First-principles data

Q: What does rMS-RPBEl give for orthorhombic CuMn₃O₄ (#69)?
A: The average DOS within approximately ±0.4 eV of the Fermi level is 0.315 states/eV per atom, the spin polarization P close to the Fermi level is -17.29 % and the max. atomic spin moment ms is 3.257 μB.

Q: What does DFT-r2SCAN give for Si substituting for O (next to 4 Ca) in Ca2Ta2O7 (Fd-3m) (1 in 28)?
A: The total spin moment per cell is 2 μB.

Q: What does r2SCAN+D3(BJ)-ATM give for the neutral point defect V(Si) in triclinic AsAuSi (#1) (36-atom cell, from the pure elements)?
A: The energy of formation is 3.0 eV.

Task: estimate the HSE12s result for Pu2SbP (P4/mmm).
Answer: magnetization M 2.5 μ_B/atom

Q: What does DFT-HSE06 give for the (001) surface plane of tetragonal Mg₂PdSn₂ (#141) (19.6 Å film)?
A: The vacuum work function is 4.0 eV.

Q: What does DFT-PBEsol give for the point defect Ni(Co) in orthorhombic CoGa₂ (#70) (1 in 12)?
A: The average DOS within approximately ±0.4 eV of the Fermi level is 0.664 states/eV per atom.

Experiment gives undoped GaN (zincblende, F-43m) a band gap of 3.3 eV (0 K).
Task: estimate the PBE0@PBE result for the neutral point defect V(Ga) in cubic GaN (32-atom cell) (remark: doubtful).
Answer: calculated largest gap near EF 1.464 eV

Task: estimate the GFN1-xTB (tight binding) result for the point defect Al(Ge) (site 4 of 8) in monoclinic CGe₈Sn (#8) (1 in 24).
Answer: average DOS within approximately ±0.4 eV of the Fermi level 0.203 states/eV per atom

Q: What does DFT-PBEsol give for tetragonal Co₂CuMo (#139) (remark: doubtful: it relaxed to a cell whose proportions differ from the given one's by over 8%)?
A: The V/N is 11 Å³ per atom.

Q: What does DFT-PBEsol give for Ni6Ag2CoCu3Sn4 (Cm)?
A: The magnetization M is 0.0 μ_B/atom.

Q: What does HSE03 give for the (11-20) surface of BaAu3Si (R3m) (10.1 Å film)?
A: The calculated energy band gap is 0.0 eV.

Q: What does PET-OMat-S+D3(BJ) (machine-learned potential) give for the (010) surface plane of monoclinic ordered Bi₂S₂.₅Se₀.₅ (#12) (4.0 Å film)?
A: The specific surface energy is 0.4 J m⁻².

Q: What does DFT-HSE06 give for monoclinic Cu₂Na₂S₄Zr (#12)?
A: The shortest interatomic distance d_min is 2.288 Å.

Q: What does DFT-r2SCAN give for the neutral point defect V(Si) (site 2 of 2) in orthorhombic C₄MoSi₃ (#25) (32-atom cell)?
A: The average DOS within approximately ±0.4 eV of the Fermi level is 0.358 states/eV per atom.

Q: What does DFT-HSE06 give for monoclinic Ag₂GeSe₄Zn (#5)?
A: The unit-cell parameter a is 8.509 Å, the b lattice parameter is 11.09 Å, the c-axis lattice parameter is 6.018 Å, the ρ is 5.536 g/cm^3, the average nearest-neighbor distance ⟨dNN⟩ is 2.461 Å and the Ge–neighbour distance averaged over the 4 closest atoms is 2.376 Å.

Q: What does DFT-r2SCAN give for the neutral point defect Ni(Au) in trigonal Au₂Ni₇ (#162) (27-atom cell, Au-rich)?
A: The energy of formation is -0.7 eV.

Q: What does DFT (LDA) give for orthorhombic ordered Ba₀.₅Sr₀.₅SnO₂ (#25)?
A: The formation energy from the elements is -2.2 eV/atom.

Q: What does HSE06+D3 give for rhombohedral Mo₂Nb₂O₁₁ (#166)?
A: The unit-cell parameter a is 5.619 Å, the c-axis lattice parameter is 25.49 Å, the ρ is 3.958 g/cm^3, the average nearest-neighbor distance ⟨dNN⟩ is 1.792 Å and the average spacing between adjacent layers is 8.498 Å.

Task: estimate the r2SCAN+rVV10 result for the (010) surface plane of orthorhombic Ag₂CrF₈Ga (#65) (11.4 Å film) (remark: doubtful: it includes the strain energy of another functional's geometry).
Answer: specific surface energy 0.2 J m⁻²

Task: estimate the DFT-PBEsol result for the (001) surface plane of monoclinic Sc₂Te₄Y (#12) (6.4 Å film).
Answer: average DOS within approximately ±0.2 eV of the Fermi level 0.639 states/eV per atom

Task: estimate the DFT-PBEsol result for a neutral Li-on-Th antisite in Li2ThTl2S4 (C2/m) (36-atom cell) (remark: doubtful).
Answer: total spin moment per cell 0.166 μB and max. atomic spin moment ms 0.024 μB

Q: What does rev-vdW-DF2 give for C substituting for N in BaPdN (P42/mmc) (1 in 8)?
A: The average DOS within approximately ±0.4 eV of the Fermi level is 0.421 states/eV per atom.

Task: estimate the DFT-r2SCAN result for the point defect Cu(Ta) in rock salt CTa (1 in 16) (remark: doubtful).
Answer: substitutional energy 4.4 eV

Task: estimate the DFT-PBEsol result for the (101) surface plane of tetragonal Cu₈Si (#139) (13.1 Å film).
Answer: average DOS within approximately ±0.2 eV of the Fermi level 0.296 states/eV per atom

Q: What does DFT (LDA) give for Ca2Ni4AlSi3 (P-4m2)?
A: The average DOS within approximately ±0.4 eV of the Fermi level is 0.632 states/eV per atom.

Task: estimate the SOGGA result for the (010) surface plane of triclinic BrF₃RbSb (#2) (20.4 Å film).
Answer: calculated energy band gap 3.7 eV

Q: What does MACE-MPA-0 (machine-learned potential) give for orthorhombic Mo₃Se₈Ta (#25) (remark: doubtful: it includes the strain energy of another functional's geometry)?
A: The formation energy from the elements is -0.7 eV/atom.

Experiment gives undoped GeP2Zn (chalcopyrite, I-42d) a band gap of 2.2 eV (0 K, direct).
Task: estimate the DFT-HSE06 result for the point defect Se(Ge) in chalcopyrite-type GeP₂Zn (6.25% Se).
Answer: calculated largest gap near EF 1.105 eV and calculated HOMO-LUMO gap 1.105 eV

Task: estimate the DFT-PBEsol result for a (100) film of Sr2RhCuO6 (about 10 Å thick).
Answer: average DOS within approximately ±0.2 eV of the Fermi level 0.451 states/eV per atom, spin polarization P close to the Fermi level -35.09 % and max. atomic spin moment ms 0.862 μB

Task: estimate the DFT-HSE06 result for the point defect As(Se) (site 3 of 3) in monoclinic Sb₂Se₃ (#11) (1 in 24) (remark: doubtful: it includes the strain energy of another functional's geometry).
Answer: substitutional energy 1.0 eV

As measured, PuSb (Fm-3m) has a saturation moment per atom of 0.335 μB (magnetization along the easy [100] axis).
Task: estimate the BEEF-vdW result for rock salt PuSb.
Answer: magnetization M 2.5 μ_B/atom

Task: estimate the PET-OMat-S (machine-learned potential) result for BaLa4 (I4/mmm).
Answer: lowest ω_opt(Γ) (< 0 if imaginary) 36.19 cm^-1